Calculated properties

Experiment gives unstrained MgO (rocksalt, Fm-3m) a highest zone-centre phonon of 396 cm⁻¹ (single crystal, 300 K, infrared spectroscopic ellipsometry). Calculations on B4 magnesium oxide (-2.4% axial strain along [1-100] at fixed cross-section) with MACE-MPA-0+D3(BJ) (machine-learned potential) (remark: without LO-TO splitting) yield a highest Γ-point phonon frequency of 550 cm⁻¹. As measured, Sb2Te3 (rhombohedral, R-3m) at ambient pressure has a highest zone-centre phonon of 165 cm⁻¹ (Raman spectroscopy). With PBE+D3, we obtain for antimony(III) telluride in R-3m (under 2 GPa pressure) (remark: without LO-TO splitting) a highest Γ-point phonon frequency of 165 cm⁻¹. Calculations on Na3HI2 in P4/mmm with PBE+D3(BJ) (remark: without LO-TO splitting) yield a highest Γ-point phonon frequency of 910 cm⁻¹. With MACE-MPA-0 (machine-learned potential), we obtain for TlInS2-III in P63/mmc (remark: without LO-TO splitting) a highest Γ-point phonon frequency of 285 cm⁻¹. When SiC (3-layer polytype, F-43m) at ambient pressure is measured, the highest zone-centre phonon is 795 cm⁻¹ (Raman). Calculations on 2H-silicon carbide (pressure 12 GPa, wurtzite (B4) input structure) with GGA-PBEsol (remark: without LO-TO splitting) yield a highest Γ-point phonon frequency of 877 cm⁻¹. Calculations on AuAg2 in P-3m1 with PET-OMAD-S (machine-learned potential) (remark: without LO-TO splitting) yield a highest Γ-point phonon frequency of 161 cm⁻¹. Calculations on AlCu in P-6m2 with SevenNet-l3i5 (machine-learned potential) (remark: without LO-TO splitting) yield a highest Γ-point phonon frequency of 299 cm⁻¹. Calculations on SrNi2As2 in I4/mmm (under biaxial strain of +3% in the (001) plane) with GGA-PBE (remark: without LO-TO splitting) yield a highest Γ-point phonon frequency of 207 cm⁻¹. Calculations on Ti2MoVSi4 in Pmmm with PET-OMAD-S (machine-learned potential) (remark: without LO-TO splitting) yield a highest Γ-point phonon frequency of 417 cm⁻¹. Calculations on La2ScAlO6 in R-3 (under biaxial strain of -1.6% in the (0001) plane) with GGA-PBEsol (remark: without LO-TO splitting) yield a highest Γ-point phonon frequency of 749 cm⁻¹. Calculations on MgCu3O4 in Amm2 with MACE-MPA-0 (machine-learned potential) (remark: without LO-TO splitting) yield a highest Γ-point phonon frequency of 560 cm⁻¹. Calculations on LaYSb2 in P4/mmm with LDA (remark: without LO-TO splitting) yield a highest Γ-point phonon frequency of 171 cm⁻¹. As measured, GaAs (P63mc) has a highest zone-centre phonon of 267 cm⁻¹ (nanostructure, Raman scattering at room temperature). With GGA-PBEsol, we obtain for wurtzite GaAs in P63mc (+1.5% uniaxial strain along [0001], other dimensions held) (remark: without LO-TO splitting) a highest Γ-point phonon frequency of 265 cm⁻¹. With SevenNet-l3i5 (machine-learned potential), we obtain for KLiTa2O6 in R32 (remark: without LO-TO splitting) a highest Γ-point phonon frequency of 900 cm⁻¹. In the lab, unstrained CaF2 (fluorite, Fm-3m) shows a highest zone-centre phonon of 323 cm⁻¹ (single crystal, 300 K, Raman spectroscopy). Calculations on CaF2 in Pmc21 (+2.25% shear strain between [100] and [010]) with GGA-PBE (remark: without LO-TO splitting) yield a highest Γ-point phonon frequency of 391 cm⁻¹. With PET-OMat-S (machine-learned potential), we obtain for NiAgCuAl in F-43m (remark: without LO-TO splitting) a highest Γ-point phonon frequency of 264 cm⁻¹. Calculations on YGaN2 in P-4m2 with PET-MAD-S 1.6 (machine-learned potential) (remark: without LO-TO splitting) yield a highest Γ-point phonon frequency of 614 cm⁻¹. With Stillinger-Weber (force field), we obtain for Cd5Hg2S7 in R3m (remark: without LO-TO splitting) a highest Γ-point phonon frequency of 380 cm⁻¹. With GGA-PBEsol, we obtain for SrSn2As2 in R-3m (under biaxial strain of +0.8% in the (0001) plane) (remark: without LO-TO splitting) a highest Γ-point phonon frequency of 185 cm⁻¹. Measurements on unstrained NiS (R3m) find a highest zone-centre phonon of 370 cm⁻¹ (Raman). Calculations on hexagonal nickel(II) sulfide (under biaxial strain of -2.4% in the (0001) plane) with PET-OMat-S (machine-learned potential) (remark: without LO-TO splitting) yield a highest Γ-point phonon frequency of 281 cm⁻¹. With r²SCAN, we obtain for Mg3ZnO4 in Pm-3m (under 10 GPa pressure) (remark: without LO-TO splitting) a highest Γ-point phonon frequency of 571 cm⁻¹. With SevenNet-l3i5 (machine-learned potential), we obtain for Cd3SeTe2 in P6_3mc (remark: without LO-TO splitting) a highest Γ-point phonon frequency of 168 cm⁻¹. Calculations on InGaAsSb in Pmm2 with GGA-PBE (remark: without LO-TO splitting) yield a highest Γ-point phonon frequency of 214 cm⁻¹. Calculations on Sc4InAl3N8 in C2/m with PET-OMat-S (machine-learned potential) (remark: without LO-TO splitting) yield a highest Γ-point phonon frequency of 677 cm⁻¹. With r²SCAN, we obtain for Sc3Tl in Pm-3m (remark: without LO-TO splitting) a highest Γ-point phonon frequency of 229 cm⁻¹. With MACE-MPA-0 (machine-learned potential), we obtain for a two-dimensional structure of niobium diselenide (under an in-plane biaxial strain of +0.75%) (remark: without LO-TO splitting) a highest Γ-point phonon frequency of 288 cm⁻¹. Measurements on unstrained SrC2 (I4/mmm) find a highest zone-centre phonon of 1847 cm⁻¹ (powder, Raman). Calculations on tetragonal strontium carbide (uniaxially strained by +3% along [110]) with PBEsol+D4 (remark: without LO-TO splitting) yield a highest Γ-point phonon frequency of 1867 cm⁻¹. Calculations on HgZnSeTe in R3m (under biaxial strain of +2.4% in the (0001) plane) with Stillinger-Weber (force field) (remark: without LO-TO splitting) yield a highest Γ-point phonon frequency of 284 cm⁻¹. With MACE-MPA-0 (machine-learned potential), we obtain for V3PtZn8 in P4/mmm (remark: not the ground state; without LO-TO splitting) a highest Γ-point phonon frequency of 250 cm⁻¹. With SevenNet-l3i5 (machine-learned potential), we obtain for InBiSb2 in P-4m2 (remark: doubtful: it relaxed to a cell whose proportions differ from the given one's by over 8%; without LO-TO splitting) a highest Γ-point phonon frequency of 141 cm⁻¹. With MACE-MPA-0 (machine-learned potential), we obtain for HgMnSeTe in P3m1 (remark: without LO-TO splitting) a highest Γ-point phonon frequency of 168 cm⁻¹. With MACE-MPA-0 (machine-learned potential), we obtain for YLuAl2O6 in I-42m (remark: without LO-TO splitting) a highest Γ-point phonon frequency of 788 cm⁻¹.